First-principles data

* rhombohedral potassium metaniobate: r2SCAN+rVV10 bulk modulus 139 GPa; vs experiment: KNbO3 (Amm2): bulk modulus 142 GPa (high-pressure X-ray diffraction)
* Ca2MgTeO6 (space group P21/c): r2SCAN density 4.67 g/cm³, energy above competing phases -24 meV/atom, cohesive energy 5.07 eV/atom
* InSnTm6 (space group Fm-3m, No. 225): r2SCAN (remark: 4f moments left out) largest atomic moment 0.36 μB, magnetisation 0.18 T, size of the spin polarisation at Fermi level 31 %, lead of parallel spins over the best other order 12 meV per magnetic atom
* GeLi2Mg (space group F-43m, No. 216): r2SCAN bulk modulus 45 GPa
* Br6In2Ti (space group Fm-3m, No. 225): HSE06 theoretical band gap 2.0 eV
* BiCsNaSb (space group P212121, No. 19): r2SCAN+rVV10 shear modulus 5 GPa, Young's modulus 13 GPa
* Eu2F7La (space group Imm2, No. 44): r2SCAN theoretical least direct gap 0.47 eV
* mercuric bromoiodide (space group Pmmn, No. 59): r2SCAN+D3 energy of formation -0.4 eV/atom
* cubic N3TaTh: PBE density 11.29 g/cm³, energy above competing phases 229 meV/atom, cohesive energy 7.27 eV/atom
* CsCa2Br5 (space group I4/mcm): r2SCAN density 3.87 g/cm³, energy above competing phases 51 meV/atom, cohesive energy 3.66 eV/atom
* Cu2TeS3 (space group Cc): PBE net moment 0.0 μB/atom
* BClMg2N2 (space group Imm2, No. 44): r2SCAN volume 14 Å³/atom; vs experiment: BClMg2N2 (Pbca): volume 14.26 Å³/atom (diffraction)
* PdZrF6 (space group R-3): r2SCAN density 4.20 g/cm³, energy above competing phases 39 meV/atom, cohesive energy 4.90 eV/atom
* Li5O8V3 (space group C2, No. 5): r2SCAN+U (remark: the magnetic order is undecided) net moment 0.0 μB/atom
* Br4CsIn (space group I41/a, No. 88): PBE volume 46 Å³/atom
* Ge4Pt4U3 (space group Immm, No. 71): r2SCAN energy of formation -0.8 eV/atom
* Br3FeH4N (space group P1, No. 1): r2SCAN+rVV10 largest atomic moment 3.59 μB
* dialuminum triselenide (space group Cc, No. 9): HSEsol volume 25 Å³/atom
* CaMn2O4 (space group P21/m, No. 11): r2SCAN+U+rVV10 density 4.17 g/cm³; vs experiment: CaMn2O4 (marokite, Pbcm): density 4.64 g/cm³ (single crystal)
* Ni3Sn2S2 (space group I213): r2SCAN density 6.70 g/cm³, energy above competing phases 27 meV/atom, cohesive energy 4.13 eV/atom, states at Fermi level 0.42 per eV per atom; vs experiment: Ni3Sn2S2 (rhombohedral, R-3m): density 6.97 g/cm³ (calculated from X-ray cell)
* Ni3S4Tl2 (space group Fddd, No. 70): PBE volume 22 Å³/atom
* molybdenum(III) chloride (space group P63/mcm, No. 193), transition: Néel: PBE linear response Curie-Weiss temperature by linear response -317 K, magnon bandwidth by linear response 128 meV, magnon speed by linear response 63.8 km/s
* ZnAuF3 (space group Pm-3m): PBE net moment 0.0 μB/atom
* HgS4SnSr (space group Ama2, No. 40): r2SCAN+rVV10 net moment 0.0 μB/atom
* sodium nickel dioxide (space group Cc, No. 9): r2SCAN+U energy of formation -1.3 eV/atom
* IMnO6Tl (space group P312, No. 149): r2SCAN theoretical least direct gap 1.80 eV
* MgRa2S3 (space group Pnma, No. 62): r2SCANh theoretical least direct gap 3.49 eV, theoretical band gap with spin-orbit coupling 3.44 eV, density 5.34 g/cm³, energy above competing phases -5 meV/atom
* CdK2N12 (space group C2/m, No. 12): r2SCAN energy of formation 0.1 eV/atom
* AlAsFLiO4 (space group P-1, No. 2): r2SCAN theoretical least direct gap 5.13 eV
* YScO3 (space group Pnma): PBE net moment 0.0 μB/atom
* AlLiSi (space group Pnma, No. 62): LAK density 2.00 g/cm³, energy above competing phases 67 meV/atom, states at Fermi level 0.04 per eV per atom
* Cs2NiSe6 (space group C2/m): r2SCAN+rVV10 net moment 0.0 μB/atom